First-principles data

We ran LDA on calcium tungstate in I41/a and found that its volume per atom is 12 Å3/atom. In the lab, CaWO4 (I41/a) shows a volume of 13.03 Å³/atom (diffraction). We ran WC on wurtzite boron arsenide in P63mc (ε_[0001] = -3%, uniaxial) and found that its volume per atom is 13 Å3/atom. In experiments on unstrained BAs (F-43m), the volume is 13.63 Å³/atom (diffraction).